| Compound | Symmetry | Case | Method | Mean atomic volume [Å³ per atom] | observed |
|---|---|---|---|---|---|
| YGaN2 | P-4m2 | - | GGA-PBE | 15.0 | - |
| O<sub>3</sub>PbTi | R32, rhombohedral | - | MACE-MPA-0 (machine-learned potential) | 13.8 | O3PbTi (P4mm): volume = 12.68 Å³/atom (298 K, diffraction) |
| Ir | Fd-3m, cubic | - | r²SCAN | 15.4 | Ir (Fm-3m): volume = 14.15 Å³/atom (diffraction) |
| beta-MoGe2 | I4/mmm | - | CHGNet 0.3.0 (machine-learned potential) | 15.5 | MoGe2 (Pnma): volume = 15.65 Å³/atom (diffraction) |
| O<sub>6</sub>Pb<sub>2</sub>SnZr | Imm2, orthorhombic | - | GGA-PBEsol | 14.2 | - |
| GeO<sub>8</sub>Si<sub>2</sub>Sn | Imm2, orthorhombic | +2.4% biaxial strain in the (100) plane | rigid-ion Morse (force field) | 9.8 | - |
| Ni<sub>2</sub>Pt | I4/mmm, tetragonal | +1.6% uniaxial strain along [110] | GGA-PBE | 12.7 | - |
| Ge<sub>2</sub>SrZn<sub>2</sub> | I4/mmm, tetragonal | - | r²SCAN | 20.3 | - |